Calculated properties

* RbAuSe in Pmma: r2SCAN+rVV10 average volume per atom 31 Å^3/atom [measured: RbAuSe (Cmcm): volume = 31.76 Å³/atom (diffraction)]
* LiTl2AuTe2 in Ibam: r2SCAN+rVV10 average volume per atom 28 Å^3/atom
* SrAu6In4 in P-6: r²SCAN average volume per atom 22 Å^3/atom
* MnFeAl2 in I4/mmm: r²SCAN average volume per atom 13 Å^3/atom
* Y3IrAgAuIn3 in P-6: r²SCAN average volume per atom 22 Å^3/atom
* RbTlPdCl4 in Pmmm: r2SCAN+rVV10 average volume per atom 31 Å^3/atom
* HfNbC in Pmn21: r²SCAN average volume per atom 15 Å^3/atom
* CaLaFe2Ge4 in P1: r²SCAN average volume per atom 20 Å^3/atom
* Cu3InO6 in Cmmm: r²SCAN average volume per atom 10 Å^3/atom
* CsOsHBr6 in P-1: r2SCAN+rVV10 average volume per atom 29 Å^3/atom
* P15H in P-1: r2SCAN+rVV10 average volume per atom 21 Å^3/atom
* Na2ClF6 in P2_1/c: r²SCAN average volume per atom 14 Å^3/atom
* LuGe2 in Cmcm: r²SCAN average volume per atom 20 Å^3/atom
* Sc3CuZn in Cmcm: r²SCAN average volume per atom 19 Å^3/atom
* KFeCl4 in Pnna: r2SCAN+U+rVV10 average volume per atom 28 Å^3/atom [measured: KFeCl4 (P21): volume = 29.37 Å³/atom (293 K, diffraction)]
* BaMnBr4 in I41/amd: r2SCAN+U+rVV10 average volume per atom 38 Å^3/atom